Formula & Symmetry & System & Method & Remark & Result & observed \\
\hline
LaYBi & I4/mmm & - & SevenNet-0 (machine-learned potential) & - & wavenumber of the lowest-lying optical phonon at the Brillouin zone centre (negative if imaginary) 43.93 cm⁻¹ & - \\
TaW2Mo & F-43m & - & EAM (force field) & - & bulk modulus K 262 GPa & - \\
(100) ZrNi2In5 surface & I4/mmm & 8.6 Å thick & HSE06 hybrid DFT & doubtful: it includes the strain energy of another functional's geometry & γ_surf 1.15 J/m^2 & - \\
Sc2Ag2C & R-3m & - & DFT-LDA & doubtful: it includes the strain energy of another functional's geometry & formation energy -0.32 eV per atom & - \\
(100) AgCd2AlSe4 surface & I-42m & 9.0 Å thick & r2SCAN meta-GGA & - & conduction band minimum below the vacuum level 4.65 eV & - \\
(001) Y2C surface & Fd-3m & 7.7 Å thick & GGA-PBEsol & - & vacuum work function 2.84 eV & Y2C (R-3m): work function = 2.9 eV (polycrystal, photoelectron spectroscopy) \\
Sn3S4Se2 & R3 & - & rVV10 & - & electron effective mass 0.33 mₑ & - \\
Cu3Nb2O8 & P-1 & - & r2SCAN meta-GGA & not the ground state; doubtful: two programs disagree under PBEsol & unit-cell parameter c 6.038 Å & a = 5.186, b = 5.487, c = 6.018 Å (triclinic, 300 K, neutron powder diffraction, on the paper's own axes) \\
NbMo3Se8 & P-6m2 & point defect P_Se (site 2 of 4), 1/24 substitution & DFT-LDA & doubtful: it includes the strain energy of another functional's geometry & ΔE_sub 1.25 eV & - \\
ScZr4Se8 & R-3m & - & GGA-PBEsol & - & electronic density of states near the Fermi level (within about 0.4 eV) 0.405 states/eV per atom & - \\
VSnSSe3 & Pm & two-dimensional structure, thickness 1 layer & rVV10 & - & electronic density of states near the Fermi level (within about 0.2 eV) 0.484 states/eV per atom; spin polarization near EF 48.96 %; largest atomic spin magnetic moment 0.829 μB & - \\
ordered Sb2SSe0.5Te1.5 & Cm & two-dimensional structure, thickness 1 layer & HSE06+D3(BJ) & doubtful & conduction band minimum below the vacuum level 5.01 eV & - \\
TaNbO5 & Cc & Re substituting for Ta, 1 in 4 & GGA-PBEsol & - & theoretical electronic gap between occupied and empty levels 0.065 eV & - \\
Nb2V2CN3 & P3m1 & - & r²SCAN+D3(BJ) & - & electronic density of states near the Fermi level (within about 0.2 eV) 0.392 states/eV per atom & - \\
MgScIr4Ga2 & P4/mmm & - & r2SCAN meta-GGA & - & electronic density of states near the Fermi level (within about 0.4 eV) 0.178 states/eV per atom & - \\
Ti4Pd4Au3 & I4/mmm & - & PET-OMat-S (machine-learned potential) & - & bulk modulus K 153 GPa & - \\
In3BP4 & Pmm2 & - & PET-OMAD-S (machine-learned potential) & - & ΘD (elastic) 339.1 K & - \\
Ir7Al & Fm-3m & neutral Ir-on-Al antisite, 32-atom cell, Al-rich & optPBE-vdW & - & E_form 2.18 eV & - \\
Ru2Pt5AgAl7 & Cm & - & MS1 & - & electronic density of states near the Fermi level (within about 0.4 eV) 0.518 states/eV per atom & - \\
ordered ScP0.5As0.5 & R-3m & neutral point defect V_P, 28-atom cell, chemical potentials of the pure elements & GGA-PBEsol & - & E_form 3.19 eV & - \\
NbW3MoC5 & P3m1 & neutral point defect V_Mo, 40-atom cell, chemical potentials of the pure elements & SG4 & doubtful: it includes the strain energy of another functional's geometry & E_form 6.52 eV & - \\
Pd3Se4 & R-3m & - & PBEsol+DMFT & - & maximum dynamically screened moment of a d shell in the paramagnetic state 0.017 μB; max. d-shell μ_inst 0.960 μB & - \\
Ba2MgH6 & Fm-3m & - & r2SCAN meta-GGA & - & a 8.090 Å & - \\
Hf2In5 & - & thin (100)-oriented layer, thickness ≈ 10 Å, Mg substituted for the outermost In & HSE06 hybrid DFT & - & vacuum work function 3.62 eV & - \\